Calculated properties

compound; symmetry; case; functional; volume per atom [Å^3/atom]; measured
monoclinic C₆H₆S₆; P2₁/c; +2.4% strain applied along the [010] axis; r2SCAN+D3(BJ); 13.4; unstrained C6H6S6 (P21/c): volume 14.51 Å³/atom (293 K, diffraction)
monoclinic Sn₄SbAs₂; C2; -; PET-OMat-S (machine-learned potential); 31.8; -